Li-Pb compound Li4Pb (R-3m) by r2SCAN => shear modulus 13.5 GPa, Young's modulus 34 GPa
iron nickel arsenide (FeNiAs2) (P21/m) by r2SCAN => largest atomic moment 2.19 μB, magnetisation 0.00 T, size of the spin polarisation at Fermi level 0.0 %, lead of parallel spins over the best other order -61 meV per magnetic atom
Sb2TeSe2 (R3m) by r²SCAN+D4 => volume 29.2 Å³ per atom [observed: volume = 28.79 Å³/atom (diffraction)]
iron chromium oxide (Fe3Cr2O6) (P-1) by r²SCAN+U => net moment 0.00 μB per atom